DFT results

Within LDA, ZnTe (F-43m) is found to have a mean atomic volume of 27.7 Å3/atom. As measured, it has a volume of 28.22 Å³/atom (diffraction).